DFT results

Calculations on Cu2SnSe2S (Cc) with r2SCAN meta-GGA yield a bulk modulus of 66 GPa.

Calculations on Tc2P3 (C2/m) with r2SCAN meta-GGA yield a bulk modulus of 195 GPa.

With r²SCAN+rVV10, we obtain for ZrW2 (Fd-3m) a bulk modulus of 226 GPa.

With r2SCAN meta-GGA, we obtain for Ta11PtSi24 (C2) a bulk modulus of 191 GPa.

Calculations on TaCu3 (P4/mmm) with r2SCAN meta-GGA yield a bulk modulus of 179 GPa.

Calculations on Ti3C2P (P6_3/mmc) with r2SCAN meta-GGA yield a bulk modulus of 215 GPa.

With r2SCAN meta-GGA, we obtain for CaZrO3 (R3c) a bulk modulus of 156 GPa. Experimentally, CaZrO3 (Pnma) has a bulk modulus of 154 GPa (high-pressure diffraction).

Calculations on LiMn2Al8 (Cm) with r2SCAN meta-GGA yield a bulk modulus of 85 GPa.

Calculations on HgCd4S5 (R3m) with r2SCAN meta-GGA yield a bulk modulus of 60 GPa.

Calculations on Ba3OTe2 (P4/nmm) with r²SCAN+rVV10 yield a bulk modulus of 38 GPa.

Calculations on TcBe16Sn15As32 (P-4) with r2SCAN meta-GGA yield a bulk modulus of 69 GPa.

Calculations on Sc4InN3 (P63/mmc) with r²SCAN+rVV10 yield a bulk modulus of 146 GPa.

Calculations on stishovite (SiO2) (P4_2/mnm) with r2SCAN meta-GGA yield a bulk modulus of 310 GPa. Experiment gives it a bulk modulus of 305 GPa (stishovite, adiabatic).

With r2SCAN meta-GGA, we obtain for ScCoNiSn (F-43m) a bulk modulus of 133 GPa.

With r2SCAN meta-GGA, we obtain for MnFe3In2 (Cmmm) a bulk modulus of 105 GPa.

Calculations on CaYSi2 (Amm2) with r2SCAN meta-GGA yield a bulk modulus of 74 GPa.